compound; symmetry; system; method; remark; result; observed
Pb2Sc2Te5; Cm; -; GGA-PBEsol; -; volume 31.5 Å³/atom; -
BrH5K2Sn2; P4/mmm; at 1 GPa; GGA-PBE; -; volume 21.0 Å³/atom; -
C2TaZr; R-3m; -; revPBE; -; "density of states within about 0.2 eV of the Fermi level 0.286 states/eV per atom; mean Fermi velocity 7.246 10⁵ m/s"; -
double perovskite Ba2CaIrO6; -; uniaxial [001] strain of +1.6%; PET-OMat-S (machine-learned potential); not the ground state; "energy relative to the unstrained cell 2.146 meV/atom; uniaxial stress, positive in tension 2.760 GPa"; -
Cu2FeSiTe4; Fmm2; -0.8% isotropic strain within the (001) plane; PBE+U; -; net magnetic moment 0.00 μB/atom; -
FeMoSi2; P2_1; +2% isotropic strain within the (001) plane; MACE-MPA-0 (machine-learned potential); -; volume 13.3 Å³/atom; -
VMoSSeTe2; P3m1; at 1.5 GPa; LDA; -; "density of states within about 0.4 eV of the Fermi level 0.417 states/eV per atom; spin polarisation near the Fermi level -15.35 %; largest spin moment on one atom 0.502 μB"; -
As2SeTe2; R3m; -; PBE+D4; -; "shear modulus (Hill average) 32.31 GPa; Young's modulus (Hill average) 79.93 GPa; energy relative to the C2/m structure -52.86 meV/atom; Poisson's ratio (Hill average) 0.237"; -
Nb3Se6V; P6_322; +2.25% [1-100] uniaxial strain, lateral dimensions fixed; PET-OMat-S (machine-learned potential); -; "energy relative to the unstrained cell 4.826 meV/atom; uniaxial stress, positive in tension 3.315 GPa"; -
NiSi2Ti; P4/mmm; -; GGA-PBEsol; -; "lattice constant a 3.771 Å; lattice constant c 3.496 Å; density 5.436 g/cm³; mean distance to the nearest neighbour 2.571 Å"; -
InVO4; I41/a; +0.75% uniaxial strain along [110]; MACE-MPA-0 (machine-learned potential); -; volume 11.5 Å³/atom; unstrained InVO4 (Cmcm): volume = 13.53 Å³/atom (diffraction)
SSeTi; -; two-dimensional (2D) nanosheet, in-plane εxx = εyy = +2%; PET-OMat-S (machine-learned potential); -; "energy relative to the unstrained cell 6.133 meV/atom; mean in-plane stress, positive in tension 1.366 N/m"; -
S4SnSr2; Ama2; -; rSCAN; doubtful: it includes the strain energy of another functional's geometry; formation energy -1.63 eV/atom; -
B2InP3; Imm2; -; GGA-PBEsol; -; calculated band gap 0.00 eV; -
Fe5Ni; Cmmm; -; EAM (force field); -; volume 11.3 Å³/atom; -
Cd2MgSe4Zn; Amm2; -; HSE06@PBE; -; calculated band gap 1.90 eV; -